Calculated properties

1. NaNiVO₄ in Cmcm: PBE theoretical bandgap energy 1.03 eV
2. GaAl₂As₃ in P3m1, biaxially strained by +2% in the (11-20) plane: PET-OMAD-S (machine-learned potential) V/N 23.5 Å³/atom
3. Hf₂V in P-3m1, using the Hf₂Ta cell parameters: PBE average DOS within approximately ±0.2 eV of the Fermi level 1.503 states/eV per atom
4. Fe₅Pd in P-3m1: MACE-MPA-0 (machine-learned potential) enthalpy of formation 0.12 eV per atom
5. Pb2SSe in R-3m: LDA frequency of the lowest Γ-point optical mode (negative values denote imaginary frequencies) 56.17 cm⁻¹
6. ZrSi3O8 in P3: PBE (remark: without LO-TO splitting) maximum zone-center phonon frequency (no LO-TO splitting) 1190 cm⁻¹
7. Ba₂BiNbO₆ in P4/mmm, under an applied pressure of 2.5 GPa: PBEsol V/N 15.3 Å³/atom
8. In₃Ga₃S₂Se₄ in Cm, -1% uniaxial strain parallel to [100]: LDA V/N 24.7 Å³/atom
9. B2 MnZn: PBEsol V/N 12.9 Å³/atom [expt.: volume = 14.47 Å³/atom (diffraction)]
10. K₂CuAs in Cmcm: PBEsol CBM effective mass 0.27 m_e
11. Cs2MnSe2 in Ibam: r2SCAN D_calc 4.258 g/cm^3, mean distance to the closest neighbouring atom 3.018 Å, length of lattice vector a 7.602 Å, lattice parameter b 14.48 Å, length of lattice vector c 6.781 Å, average distance from the Se site to its 2 nearest neighbors 2.581 Å [expt.: a = 7.589, b = 14.323, c = 6.684 Å (diffraction, on the paper's own axes)]
12. Ni₂InBi in Immm: MACE-MPA-0 (machine-learned potential) (remark: without LO-TO splitting) maximum zone-center phonon frequency (no LO-TO splitting) 159 cm⁻¹
13. Sr2TiPbO6 in P4/mmm: MACE-MPA-0 (machine-learned potential) G_Hill 72.24 GPa, E_VRH 184.2 GPa, elastic stiffness constant C11 235.1 GPa, elastic stiffness constant C12 97.93 GPa, elastic stiffness constant C13 78.78 GPa, elastic stiffness constant C33 244.6 GPa
14. ordered Hf₀.₂₅Zr₀.₇₅Si₂ in Amm2: PBE (remark: doubtful: it includes the strain energy of another functional's geometry) enthalpy of formation -0.63 eV per atom
15. K₂MnCo₂O₄ in Cc: r2SCAN magnetic moment per atom 0.00 μB/atom
16. Co₃Ag in Pmmm: r2SCAN average DOS within approximately ±0.2 eV of the Fermi level 0.894 states/eV per atom, Fermi-surface average of v_F 3.457 10⁵ m/s, spin polarization ratio near the Fermi energy -69.01 %, max. atomic spin moment m_s 1.932 μ_B
17. ordered PtGe₀.₂₅Si₀.₇₅ in Pm, biaxially strained by +0.5% in the (001) plane: PET-OMAD-S (machine-learned potential) strain energy 0.612 meV atom⁻¹, mean in-plane stress (negative in compression) 1.281 GPa
18. Rb₂LiBiCl₆ in P4/mmm: PBEsol D_calc 3.295 g/cm^3, mean distance to the closest neighbouring atom 2.778 Å, length of lattice vector a 5.299 Å, length of lattice vector c 10.76 Å, average distance from the Rb site to its 17 nearest neighbors 3.918 Å
19. InB₅N₃Sb₃ in C2: PBE+D3(BJ) CBM effective mass 0.46 m_e
20. chromium orthoniobate (CrNbO₄) in Cmmm: PBE theoretical bandgap energy 0.00 eV [expt.: CrNbO4 (alloy, P42/mnm): band gap = 2.39 eV (UV-vis diffuse reflectance)]
21. rubidium tetrachloroplatinate(II) (Rb₂PtCl₄) in P4/mmm, using the Cs₂PtCl₄ cell parameters: PBE frequency of the lowest Γ-point optical mode (negative values denote imaginary frequencies) 33.16 cm⁻¹
22. ZrCu in Pm-3m: PW91 bulk modulus B 127 GPa [expt.: ZrCu (amorphous): bulk modulus = 101.2 GPa (metallic glass)]
23. HfTi₃NbN₅ in R3m: SevenNet-0 (machine-learned potential) enthalpy of formation -1.62 eV per atom
24. ordered CdS₀.₇₅Se₀.₂₅ in R-3m: PET-OMAD-S (machine-learned potential) enthalpy of formation -0.52 eV per atom
25. FeCo₇ in Cmm2: PBEsol average DOS within approximately ±0.2 eV of the Fermi level 0.875 states/eV per atom, spin polarization ratio near the Fermi energy -62.27 %, max. atomic spin moment m_s 2.524 μ_B
26. TaNbCN in P4/mmm: revPBE theoretical bandgap energy 0.00 eV
27. ordered W₀.₇₅Mo₀.₂₅Se₂ in P-6m2, +3% uniaxial strain parallel to [11-20]: r2SCAN+rVV10 harmonic mean of the directional hole effective masses 0.826 m_e
28. lanthanum aluminum oxide (LaAlO₃) in I4/mcm, under biaxial strain of +3% in the (001) plane, other dimensions fixed: PET-MAD-S 1.6+D3(BJ) (machine-learned potential) strain energy 25.08 meV atom⁻¹, mean in-plane stress (negative in compression) 11.50 GPa
29. HfMoN₂ in P-6m2: PBEsol average DOS within approximately ±0.2 eV of the Fermi level 0.424 states/eV per atom, Fermi-surface average of v_F 5.002 10⁵ m/s
30. GeSi₂N₄ in Cc, -2.4% uniaxial strain parallel to [010]: PBE distance from silicon to the furthest atom in its first coordination sphere 1.784 Å, average strain perpendicular to the loading direction 0.624 %
31. LiYCu₄ in F-43m: MACE-MPA-0 (machine-learned potential) G_Hill 30.93 GPa, E_VRH 81.31 GPa, elastic stiffness constant C11 107.0 GPa, elastic stiffness constant C12 56.12 GPa, elastic stiffness constant C44 35.23 GPa, Poisson's ratio (Voigt–Reuss–Hill average) 0.315
32. AlN in F-43m: PET-OMat-S (machine-learned potential) G_Hill 125.4 GPa, E_VRH 308.4 GPa, elastic stiffness constant C11 289.5 GPa, elastic stiffness constant C12 140.4 GPa, elastic stiffness constant C44 177.6 GPa, Poisson's ratio (Voigt–Reuss–Hill average) 0.230 [expt.: AlN (P63mc): shear modulus = 131 GPa (ceramic, average over several tests, plate impact tests), Young's modulus = 320 GPa (ceramic), Poisson's ratio = 0.25 (ceramic, hot-pressed)]